Calculated properties

CuLa3S7Sn in P63, hexagonal was studied in HSE, where its calculated least direct gap equals 2.89 eV and its calculated band gap with spin-orbit coupling equals 2.85 eV.
Within r²SCAN, Ga5RuU in P4/mmm, tetragonal is found to have a largest atomic moment of 2.23 μB, a magnetisation of 0.00 T, a size of the spin polarisation at Fermi level of 0.00 % and a lead of parallel spins over the best other order of -156 meV per magnetic atom.
Within HSE, ordered Sr0.5Ca0.5La4Si3O13 in P3, trigonal is found to have a calculated least direct gap of 6.47 eV and a calculated band gap with spin-orbit coupling of 6.46 eV.
A F-for-O substitution (FO) in ordered Hf0.875Zr0.125O2 in P-1, triclinic was studied in r2SCAN, against HSE06's band edges, where its defect's donor level, below the conduction-band bottom equals 0.77 eV and its defect's deepest level, from the nearer band edge equals 0.77 eV.
ScNi4Sb2 in P42/mnm was studied in r²SCAN, where its volume equals 15 Å³/atom.
Ag2ZnSnSeS3 in Cm was studied in r2SCAN+rVV10, where its energy of formation equals -0.4 eV/atom.
Within r2SCAN+rVV10, 2H-Se2Ta is found to have a volume of 22 Å³/atom. In experiments on it, the volume is 21.58 Å³/atom (diffraction).
Within r2SCAN+rVV10, ThSbSe in P4/nmm is found to have a volume of 27 Å³/atom.
Within derived from HSE06, and from the study of doping limits (r2SCAN+rVV10, against HSE06's band edges), ordered Hg0.5Cd0.5Te0.5Se0.5 in I212121, orthorhombic is found to have a span between the two doping limits of 1.40 eV.
the CuHfSi4Zr(170) surface in Cmcm, orthorhombic was studied in r²SCAN, where its work function equals 4.4 eV.
Within r2SCAN+rVV10, the cubic KO3Ta(100) surface is found to have a surface energy of 1.1 J/m2.
The (011) surface of Y3Pt4Si4 in Immm was studied in r²SCAN, where its work function equals 3.4 eV.
the monoclinic Ba2O4Ti(010) surface was studied in r²SCAN, where its surface energy equals 0.7 J/m2.
Within r²SCAN, ZrTiN2 in P4/mmm is found to have a bulk modulus of 272 GPa.
Nb4Si3W in I4/mcm, tetragonal (slab: large) was studied in r²SCAN (remark: −3.49 eV on another face), where its adsorption energy of O by r2SCAN equals -2.891 eV.
Within r²SCAN, Ba3Lu4O9 in R3 is found to have an energy of formation of -3.5 eV/atom.
Within r2SCAN+rVV10, a K interstitial (K_{i}) in ordered InAs0.75P0.25 in P-43m, cubic is found to have a volume that one added K atom takes up of 34.2 Å³ and a change of the cell's net moment with one K atom added of 0.00 μB.
Cs4Mg3Cl10 in Cmce was studied in HSE, where its calculated band gap equals 6.5 eV.
NH3BH3 in Cmc21 was studied in r2SCAN+rVV10, where its depth of the self-trapped hole's level equals 3.31 eV and its hole self-trapping energy equals 1.168 eV.
A Cu-for-Sc substitution (CuSc) in Ba3Bi3Sc in Cmce, orthorhombic was studied in the study of a defect (r2SCAN+rVV10, against HSE06's band edges, with one trapped carrier's self-interaction removed), where its defect's formation energy in mid-gap, under the growth that favours it equals 1.17 eV and its defect's formation energy in mid-gap on its cheapest site, under the growth that favours it equals 1.17 eV.
Interstitial B in Co7NiSi16 in Fm-3m was studied in r²SCAN (remark: with one Co atom pushed out of its site), where its volume that one added B atom takes up equals 4.2 Å³.
Within r²SCAN, the Ho4Tl5(11-22) surface in P63/mcm, hexagonal is found to have a work function of 3.8 eV.
Within r²SCAN, the (100) surface of HfSn7O16 in Immm is found to have an ionization energy of 7.8 eV.
Zr2Zn2Al in Cmmm was studied in r²SCAN, where its volume equals 18 Å³/atom.